Calculated properties

We ran DFT (r2SCAN) on monoclinic Ti$_{3}$Se$_{4}$ (space group C2/m) and found that its modulus of rigidity is 43 GPa and its E is 107 GPa.

We ran DFT (r2SCAN) on tetragonal Mn$_{3}$FeGa$_{4}$ (space group P4/mmm) and found that its modulus of rigidity is 65 GPa and its E is 163 GPa.

Experimentally, Gd (P63/mmc) has a shear modulus of 22.3 GPa (hcp, 293 K) and a Young's modulus of 56.2 GPa (low reliability). We ran DFT (r2SCAN) on hcp elemental gadolinium (space group P6$_{3}$/mmc) and found that its modulus of rigidity is 26 GPa and its E is 63 GPa.

When cubic Ni$_{2}$C$_{6}$P$_{2}$O$_{9}$ (space group P$\bar{4}$3m) is calculated with r2SCAN+rVV10, the modulus of rigidity is 4 GPa and the E is 11 GPa.

We ran DFT (PBEsol) on trigonal Hf$_{3}$OsCu$_{2}$ (space group P$\bar{3}$m1) and found that its modulus of rigidity is 62 GPa and its E is 166 GPa.

When tetragonal LaIrAs (space group I4$_{1}$md) is calculated with DFT (PBEsol), the modulus of rigidity is 35 GPa and the E is 97 GPa.

We ran DFT (r2SCAN) on ScNiB2 (space group Pnma) and found that its modulus of rigidity is 119 GPa and its E is 293 GPa.

We ran r2SCAN+rVV10 on monoclinic Ag$_{2}$Ga$_{2}$Te$_{3}$S (space group C2) and found that its modulus of rigidity is 17 GPa and its E is 46 GPa.

We ran DFT (r2SCAN) on orthorhombic Sr$_{4}$Ga$_{3}$Si (space group Pmm2) and found that its modulus of rigidity is 22 GPa and its E is 55 GPa.

As measured, Mo2C (Pbcn) has a shear modulus of 139 GPa (ultrasonic pulse-echo) and a Young's modulus of 351 GPa (ultrasonic pulse-echo). We ran DFT (r2SCAN) on orthorhombic molybdenum hemicarbide and found that its modulus of rigidity is 156 GPa and its E is 401 GPa.

When tetragonal KSnTe$_{2}$ (space group I4/mcm) is calculated with r2SCAN+rVV10, the modulus of rigidity is 8 GPa and the E is 22 GPa.

When monoclinic Cr$_{5}$Te$_{4}$Se$_{4}$ (space group C2/m) is calculated with DFT (r2SCAN), the modulus of rigidity is 26 GPa and the E is 66 GPa.

When monoclinic Sr$_{3}$BiP (space group P2$_{1}$/c) is calculated with r2SCAN+rVV10, the modulus of rigidity is 18 GPa and the E is 46 GPa.

When monoclinic Cu$_{8}$PdAl$_{15}$O$_{32}$ (space group C2/m) is calculated with r2SCAN+U, the modulus of rigidity is 91 GPa and the E is 236 GPa.

We ran DFT (r2SCAN) on orthorhombic ZrTi$_{2}$O$_{6}$ (space group Pbcn) and found that its modulus of rigidity is 88 GPa and its E is 231 GPa.

When orthorhombic Ti$_{2}$TcSi$_{6}$ (space group C222) is calculated with DFT (r2SCAN), the modulus of rigidity is 144 GPa and the E is 339 GPa.

When tetragonal BeCdSn$_{2}$As$_{4}$ (space group I$\bar{4}$) is calculated with DFT (r2SCAN), the modulus of rigidity is 34 GPa and the E is 86 GPa.

When monoclinic Ti$_{2}$NiSi$_{2}$ (space group C2/m) is calculated with DFT (r2SCAN), the modulus of rigidity is 79 GPa and the E is 206 GPa.

We ran DFT (r2SCAN) on HfTi2N3 (space group P-3m1) and found that its modulus of rigidity is 186 GPa and its E is 456 GPa.

We ran r2SCAN+rVV10 on cubic mercury thioindate (space group Fd$\bar{3}$m) and found that its modulus of rigidity is 22 GPa and its E is 61 GPa.

We ran r2SCAN+rVV10 on tetragonal CaCu$_{4}$P$_{2}$ (space group P4$_{2}$/mnm) and found that its modulus of rigidity is 64 GPa and its E is 162 GPa.

When Zr2TlN (space group P63/mmc) is calculated with DFT (r2SCAN), the modulus of rigidity is 75 GPa and the E is 190 GPa.

When LiPr2Ir2 (space group Immm) is calculated with DFT (PBEsol), the modulus of rigidity is 29 GPa and the E is 77 GPa.

When rhombohedral Lu$_{6}$WO$_{12}$ (space group R$\bar{3}$) is calculated with r2SCAN+rVV10, the modulus of rigidity is 78 GPa and the E is 202 GPa.

When orthorhombic TaRh$_{6}$In$_{5}$ (space group Cmmm) is calculated with DFT (r2SCAN), the modulus of rigidity is 69 GPa and the E is 184 GPa.

We ran DFT (r2SCAN) on cubic Pd$_{4}$H (space group Pm$\bar{3}$m) and found that its modulus of rigidity is 42 GPa and its E is 118 GPa.

We ran r2SCAN+U on Ba7PbCu24O32 (space group Fmmm) and found that its modulus of rigidity is 41 GPa and its E is 106 GPa.

We ran DFT (r2SCAN) on hexagonal Mg$_{2}$InN (space group P6$_{3}$/mmc) and found that its modulus of rigidity is 23 GPa and its E is 61 GPa.

In experiments on Nd2Si2O7 (type A, P41), the Young's modulus is 153 GPa (ceramic, 300 K, nanoindentation). When cubic neodymium pyrosilicate (space group Fd$\bar{3}$m) is calculated with DFT (r2SCAN), the modulus of rigidity is 120 GPa and the E is 305 GPa.

We ran r2SCAN+rVV10 on (H3O)4PtHfF12 (space group P-1) and found that its modulus of rigidity is 10 GPa and its E is 25 GPa.

We ran r2SCAN+rVV10 on trigonal calcium thioaluminate (space group P$\bar{3}$m1) and found that its modulus of rigidity is 23 GPa and its E is 57 GPa.

We ran DFT (r2SCAN) on tetragonal GdTaRu$_{2}$ (space group P4/mmm) and found that its modulus of rigidity is 68 GPa and its E is 181 GPa.